Calculated properties

Compound	Space group	Case	Method	Remark	Result	measured
rhombohedral Mg₂AsBr	R3m, rhombohedral	at 2 GPa	PET-OMAD-S (machine-learned potential)	without LO-TO splitting	maximum zone-center phonon frequency (no LO-TO splitting) 343 cm^-1	-
tetragonal BaSrMo₂O₆	P4/mmm, tetragonal	-	PBEsol	-	heat of formation -2.5 eV atom⁻¹	-
monoclinic PbSnO₃	C2/m, monoclinic	-	PBEsol	-	hole conductivity effective mass (directional harmonic mean) 1.164 m_e	-
rutile-type RuO₂	-	-	r²SCAN	-	mean atomic volume 10 A^3/atom	volume = 10.46 Å³/atom (diffraction)
PdVSi2	Pmc21	-	PET-OMat-S (machine-learned potential)	-	bulk elastic modulus 149 GPa	-
orthorhombic HoFe₄Si₂	Pmn2₁, orthorhombic	-	PBE	-	heat of formation -0.5 eV atom⁻¹	-
tetragonal Sr₂TiNbO₆	P4/mmm, tetragonal	+1.5% biaxial strain in the (001) plane	revTPSS	-	DOS near EF (about ±0.2 eV) 0.220 states/eV per atom	-
tetragonal BaSrHf₂O₆	P4/mmm, tetragonal	-3% biaxial strain in the (001) plane	r2SCAN+rVV10	-	ΔE vs. the undeformed cell 37.21 meV per atom; average of the two in-plane principal stresses (tension taken as positive) -14.89 GPa	-
TaRuCo2	P4/mmm	-	PBE	-	lattice parameter along the a axis 3.739 angstrom; c lattice constant 3.715 angstrom; density ρ 12.79 g/cm^3; average nearest-neighbor distance 2.635 angstrom	-
MgSn2O3	P4mm	-	r²SCAN	doubtful: it includes the strain energy of another functional's geometry	heat of formation -1.8 eV atom⁻¹	-
AlIn2GaO6	R3	-3% biaxial strain in the (0001) plane	PBEsol	-	ΔE vs. the undeformed cell 25.60 meV per atom; average of the two in-plane principal stresses (tension taken as positive) -12.62 GPa	-
tetragonal LaHf₂TaO₈	I-4, tetragonal	-	SCAN	doubtful	hole conductivity effective mass (directional harmonic mean) 2.201 m_e	-
hexagonal InGaSeTe	P-6m2, hexagonal	-	PBE+D3(BJ)	-	lattice parameter along the a axis 4.049 angstrom; c lattice constant 16.69 angstrom; density ρ 5.482 g/cm^3; average nearest-neighbor distance 2.611 angstrom	-
tetragonal Zn₅S₂Se₂Te	I-4m2, tetragonal	-	PBEsol	-	mean atomic volume 22 A^3/atom	-
orthorhombic VCoSi	Pnma, orthorhombic	-0.5% biaxial strain in the (001) plane	PET-OMAD-S (machine-learned potential)	-	mean atomic volume 12 A^3/atom	unstrained VCoSi (Pnma): volume = 12.23 Å³/atom (293 K, diffraction)
rhombohedral Sb	-	-1% biaxial strain in the (0001) plane	PBEsol	-	out-of-plane strain normal to (0001) 1.094 %	-